Computed values

Al$_{3}$P$_{2}$As (space group P3m1, #156), +1% strain applied along the [0001] axis
functional: GFN1-xTB (tight binding)
energy relative to the unstrained cell: 0.825 meV/atom
uniaxial stress, positive in tension: 1.221 GPa

HfTi$_{3}$O$_{8}$ (space group C2/m, #12)
functional: DFT (PBE)
remark: doubtful
mean electron effective mass: 0.97 electron masses

beta-HgS
functional: r²SCAN+rVV10
bulk modulus: 62 GPa
expt.: HgS (α (cinnabar), P3121): bulk modulus 19.4 GPa (298 K)

NbRu (space group P4/mmm)
functional: RPBE
lowest optical phonon at the zone centre (negative if imaginary): 130.8 cm⁻¹

YCrIr$_{3}$B (space group P6/mmm, #191)
functional: DFT (PBE)
theoretical gap between filled and empty bands at the mesh's k-points, which can be wider than the band gap (0 if under 0.1 eV): 0.00 eV

CdZnC$_{4}$N$_{4}$S$_{4}$ (space group I$\bar{4}$, #82), +1.2% strain applied along the [001] axis
functional: DFT (PBE)
remark: doubtful
mean electron effective mass: 5.33 electron masses

CoFe (space group P$\bar{6}$m2, #187)
functional: LAK
volume: 10.4 Å³ per atom
expt.: CoFe (Pm-3m): volume 11.66 Å³/atom (diffraction)

Mo$_{3}$SnS$_{5}$Se$_{3}$ (space group P3m1, #156)
functional: PET-OMAD-S+D3(BJ) (machine-learned potential)
elastic constant C44: 21.30 GPa

Sr$_{2}$TiNbO$_{6}$ (space group P4/mmm, #123)
functional: WC
density of states within about 0.2 eV of the Fermi level: 0.200 states/eV per atom

Si$_{5}$Sn (space group R32, #155)
functional: DFT (PBEsol)
volume: 17.3 Å³ per atom

CoPtNi$_{2}$Si$_{4}$ (space group Pm, #6), under biaxial strain of +2.4% in the (001) plane
functional: r2SCAN meta-GGA
lattice constant a: 5.304 Å
lattice constant b: 3.449 Å
lattice constant c: 5.667 Å
density: 7.749 g/cm³
mean distance to the nearest neighbour: 2.308 Å
shortest distance from Co to its first shell of neighbours: 2.287 Å

Ga$_{2}$Al$_{2}$Sb$_{3}$As (space group Pm, #6)
functional: DFT-LDA
remark: doubtful: the gap is so narrow that the bands may be crossed or inverted
theoretical band gap: 0.11 eV

Hf$_{4}$NbN$_{5}$ (space group I4/mmm, #139), under biaxial strain of +4.5% in the (001) plane
functional: DFT (PBEsol)
density of states within about 0.2 eV of the Fermi level: 0.379 states/eV per atom
energy relative to the unstrained cell: 85.08 meV/atom
mean in-plane stress, positive in tension: 24.17 GPa

HfSnSe$_{4}$ (space group P$\bar{3}$m1, #164), under biaxial strain of +1.6% in the (0001) plane
functional: optB88-vdW
remark: doubtful: the gap is so narrow that the bands may be inverted
mean electron effective mass: 0.40 electron masses

EuSc2Se4 (space group Pnma)
functional: PBE+U
volume: 24.9 Å³ per atom

hexagonal La$_{2}$O$_{3}$ (space group P$\bar{3}$m1, #164), under biaxial strain of -3% in the (0001) plane
functional: DFT (PBEsol)
lowest optical phonon at the zone centre (negative if imaginary): 103.2 cm⁻¹
mean electronic relative permittivity: 4.852
long-wavelength refractive index (mean over directions): 2.203
birefringence (extraordinary less ordinary index): -0.049
expt.: unstrained La2O3 (P-3m1): electronic permittivity 4 (refractive index squared), refractive index 2.03 (at 589 nm, only one index listed)

ScInN$_{2}$ (space group Pmn2$_{1}$, #31)
functional: DFT (PBEsol)
static dielectric constant: 12.4

Y6ScInN8 (space group C2/m), +1.2% uniaxial strain along [001]
functional: DFT-LDA
energy relative to the unstrained cell: 1.683 meV/atom
uniaxial stress, positive in tension: 3.455 GPa

Ge2SnN4 (space group P21/m)
functional: MACE-MPA-0 (machine-learned potential)
shear modulus (Hill average): 50.70 GPa
Young's modulus (Hill average): 137.5 GPa
Poisson's ratio (Hill average): 0.356
Vickers hardness (empirical estimate): 7.656 GPa
longitudinal speed of sound in a polycrystal: 6.487 km/s
transverse speed of sound in a polycrystal: 3.067 km/s

Fe$_{2}$W Laves phase, +3.6% shear, axes [0001] and [1$\bar{1}$00]
functional: DFT (PBEsol)
remark: doubtful
mean distance to the nearest neighbour: 2.408 Å
shortest distance from W to its first shell of neighbours: 2.657 Å
longest distance from W to its first shell of neighbours: 2.899 Å

Li$_{2}$TaNbO$_{6}$ (space group C2, #5), +2% strain applied along the [010] axis
functional: DFT (PBEsol)
volume: 12.1 Å³ per atom

Zr3W2Si3 (space group P63/mcm)
functional: MACE-MPA-0 (machine-learned potential)
volume: 16.9 Å³ per atom

AlB$_{2}$N$_{3}$ (space group Cmc2$_{1}$, #36), at a pressure of 16 GPa
functional: r2SCAN meta-GGA
lattice constant a: 2.676 Å
lattice constant b: 14.46 Å
lattice constant c: 4.267 Å
density: 3.646 g/cm³
mean distance to the nearest neighbour: 1.589 Å

InGa$_{2}$As$_{3}$ (space group Imm2, #44)
functional: DFT (PBEsol)
lattice constant a: 4.098 Å
lattice constant b: 12.29 Å
lattice constant c: 5.806 Å
density: 5.439 g/cm³
mean distance to the nearest neighbour: 2.476 Å
shortest distance from Ga to its first shell of neighbours: 2.449 Å